Computed values

We ran WC on Ca1 Cd1 Co5 Zn5 (P3m1) and found that its net magnetic moment μ is 0.52 μB/atom. When Se2 Te2 V1 W1 (P-6m2) (lattice fixed to that of WMoSe₂Te₂) is calculated with r2SCAN meta-GGA, the net magnetic moment μ is 0.18 μB/atom. We ran DFT (PBEsol) on Ru5Co2MnNi2 (P4/mmm) (on the lattice of Fe5Co2MnNi2) and found that its net magnetic moment μ is 0.53 μB/atom. We ran DFT (PBE) on Ir2 O8 Ru1 Ta1 (Cmm2) and found that its net magnetic moment μ is 0.06 μB/atom. When ordered Fe₂As₀.₅P₀.₅ (P4mm) is calculated with DFT (PBE), the net magnetic moment μ is 0.00 μB/atom. We ran PW91 on Hf1 S6 Ta1 V1 (P3m1) (uniaxial strain ε = +2% along [1-100]) and found that its net magnetic moment μ is 0.12 μB/atom. When Mn1 O4 Rb1 V1 (R-3) is calculated with PBE+U, the net magnetic moment μ is 0.00 μB/atom. We ran DFT (PBE) on La2Ni3Ga9 (Cmcm) and found that its net magnetic moment μ is 0.00 μB/atom. We ran r²SCAN+rVV10 on As2 Bi1 Cl2 V1 (P-6m2) and found that its net magnetic moment μ is 0.16 μB/atom. When Cu2 Fe1 Sb2 W1 (P4mm) (uniaxial strain ε = +4.5% along [110]) is calculated with DFT (PBEsol), the net magnetic moment μ is 0.00 μB/atom. When a two-dimensional structure of Ni1 O1 is calculated with DFT (PBE), the net magnetic moment μ is 0.57 μB/atom. We ran DFT (PBEsol) on As1 Mn1 (P6₃/mmc) (lattice fixed to that of MnSb) and found that its net magnetic moment μ is 1.68 μB/atom. Measurements on unstrained As1 Mn1 (hexagonal NiAs-type, P63/mmc) find a saturation moment per atom of 1.7 μB (single crystal, 0 K, magnetization). We ran PBE+U on F6 Mg1 Ni1 Rb1 (Imma) and found that its net magnetic moment μ is 0.00 μB/atom. We ran optB88-vdW on Hf1 Pt1 Te6 V1 (P3m1) and found that its net magnetic moment μ is 0.17 μB/atom. When HfZrVN3 (Imm2) (+2% biaxial strain in the (001) plane) is calculated with DFT (PBEsol), the net magnetic moment μ is 0.22 μB/atom. We ran DFT (PBEsol) on Mo1 Se6 V2 (P4₂/mnm) and found that its net magnetic moment μ is 0.07 μB/atom. When Ba2 In1 Nd1 (Fm-3m) is calculated with DFT (PBE), the net magnetic moment μ is 1.11 μB/atom. When fct FePt is calculated with vdW-DF2, the net magnetic moment μ is 1.65 μB/atom. When it is measured, the net moment is 1.7 μB/atom. We ran r2SCAN meta-GGA on CrTi3HfN5 (I4mm) and found that its net magnetic moment μ is 0.25 μB/atom. We ran DFT (PBEsol) on a sheet of VWTe4 (on the lattice of TaWTe4) and found that its net magnetic moment μ is 0.14 μB/atom. We ran r2SCAN meta-GGA on Cu3 Ni1 Pt2 (P-3m1) and found that its net magnetic moment μ is 0.22 μB/atom. When Co1 Cu2 Ir2 Rh1 (Pmm2) is calculated with DFT (PBEsol), the net magnetic moment μ is 0.35 μB/atom. When Co1 Ir1 (R-3m) (ε_biax = -2.4% in the (11-20) plane) is calculated with DFT (PBEsol), the net magnetic moment μ is 0.00 μB/atom. We ran DFT-LDA on Li7Mn4RhO12 (C2) and found that its net magnetic moment μ is 0.58 μB/atom.